{"compound": "cadmium metavanadate", "space_group": "C2/m", "method": "BLYP", "volume per atom [A^3/atom]": 15}
{"compound": "Li2CoNiO4", "space_group": "C2/m", "method": "PBEsol", "volume per atom [A^3/atom]": 8}
{"compound": "HfVS4", "space_group": "P-6m2", "system": "-0.8% (0001) biaxial strain", "method": "PBE+D3(BJ)", "volume per atom [A^3/atom]": 19}
{"compound": "TiHf3O8", "space_group": "Cmmm", "method": "PET-MAD-S 1.6 (machine-learned potential)", "volume per atom [A^3/atom]": 12}
{"compound": "CuAlTi2O6", "space_group": "R3", "system": "-3% uniaxial strain along [1-100]", "method": "rigid-ion Morse (force field)", "volume per atom [A^3/atom]": 9}
{"compound": "Li3NbS4", "space_group": "P-43m", "method": "PET-MAD-S 1.6 (machine-learned potential)", "volume per atom [A^3/atom]": 28}
{"compound": "strontium zirconate", "space_group": "Pm-3m", "system": "5 GPa", "method": "r2SCAN", "volume per atom [A^3/atom]": 14, "experiment": "SrZrO3 (Pnma) at ambient pressure: volume = 13.79 Å³/atom (diffraction)"}
{"compound": "rutile GeO2", "space_group": "P42/mnm", "method": "PBE", "volume per atom [A^3/atom]": 10, "experiment": "volume = 9.21 Å³/atom (diffraction)"}
{"compound": "Ac2ZnSn", "space_group": "Fm-3m", "method": "PET-OMat-S (machine-learned potential)", "volume per atom [A^3/atom]": 32}
{"compound": "ordered Zr0.25Ti0.75O2", "space_group": "P-4m2", "system": "-3.6% (110) biaxial strain", "method": "GFN1-xTB (tight binding)", "volume per atom [A^3/atom]": 11}
{"compound": "Mg5ZnO6", "space_group": "Cmmm", "system": "+1% biaxial strain in the (001) plane", "method": "PBEsol", "volume per atom [A^3/atom]": 10}
{"compound": "zirconium silicate", "space_group": "C2", "method": "MACE-MPA-0+D3(BJ) (machine-learned potential)", "volume per atom [A^3/atom]": 22, "experiment": "ZrSiO4 (I41/amd): volume = 10.91 Å³/atom (diffraction)"}
{"compound": "KMgAs", "space_group": "P4/nmm", "method": "PW91", "volume per atom [A^3/atom]": 28}
{"compound": "simple cubic tin", "method": "PBEsol", "volume per atom [A^3/atom]": 28, "experiment": "Sn (I41/amd): volume = 27.05 Å³/atom (diffraction)"}
{"compound": "BaCaZrTiO6", "space_group": "F-43m", "method": "PBE", "volume per atom [A^3/atom]": 13}
{"compound": "Pd2CuSn", "space_group": "Pmm2", "method": "vdW-DF-cx", "volume per atom [A^3/atom]": 15}
{"compound": "Zn2HfPbO6", "space_group": "R3", "method": "SevenNet-l3i5+D3(BJ) (machine-learned potential)", "volume per atom [A^3/atom]": 12}
{"compound": "ordered In0.625Al0.375N", "space_group": "C2/m", "method": "r2SCAN", "volume per atom [A^3/atom]": 11}
{"compound": "LuPd3", "space_group": "Pm-3m", "method": "PBE", "volume per atom [A^3/atom]": 17, "experiment": "volume = 16.43 Å³/atom (diffraction)"}
{"compound": "TaW3C2", "space_group": "P6_3/mmc", "system": "-2.25% (10-10) biaxial strain", "method": "PET-OMat-S (machine-learned potential)", "volume per atom [A^3/atom]": 13}
{"compound": "matlockite-type BaFCl", "space_group": "P4/nmm", "system": "+1% uniaxial strain along [110]", "method": "PBE", "volume per atom [A^3/atom]": 24, "experiment": "unstrained BaFCl (P4/nmm): volume = 23.25 Å³/atom (diffraction)"}
{"compound": "VCo3N", "space_group": "Pm-3m", "method": "SevenNet-l3i5 (machine-learned potential)", "volume per atom [A^3/atom]": 10}
{"compound": "CsRbSnF6", "space_group": "P3m1", "method": "LDA", "volume per atom [A^3/atom]": 17}
{"compound": "alpha-tungsten trioxide", "space_group": "P4/nmm", "system": "-2% (001) biaxial strain", "method": "LDA", "volume per atom [A^3/atom]": 13, "experiment": "unstrained WO3 (P4/nmm): volume = 13.83 Å³/atom (diffraction)"}
{"compound": "In2GaSc2Sb5", "space_group": "Imm2", "method": "MACE-MPA-0 (machine-learned potential)", "volume per atom [A^3/atom]": 35}
{"compound": "Y3GaN4", "space_group": "R-3m", "method": "vdW-DF-cx", "volume per atom [A^3/atom]": 13}
{"compound": "Mg3BiH3", "space_group": "Pm-3m", "method": "PET-MAD-S 1.6 (machine-learned potential)", "volume per atom [A^3/atom]": 22}
{"compound": "BeCd2HgTe4", "space_group": "Pm", "method": "PBE", "volume per atom [A^3/atom]": 32}
{"compound": "beta-silver orthovanadate", "method": "r2SCAN", "volume per atom [A^3/atom]": 15, "experiment": "Ag3VO4 (C2/c): volume = 14.58 Å³/atom (100 K, diffraction)"}
{"compound": "Ag2PtNi", "space_group": "P3m1", "method": "SevenNet-0 (machine-learned potential)", "volume per atom [A^3/atom]": 16}
{"compound": "Li2CdSn", "space_group": "Fm-3m", "method": "r2SCAN", "volume per atom [A^3/atom]": 19}
{"compound": "Zr2CuSe4", "space_group": "Fd-3m", "system": "+1% (110) biaxial strain", "method": "PBEsol", "volume per atom [A^3/atom]": 23}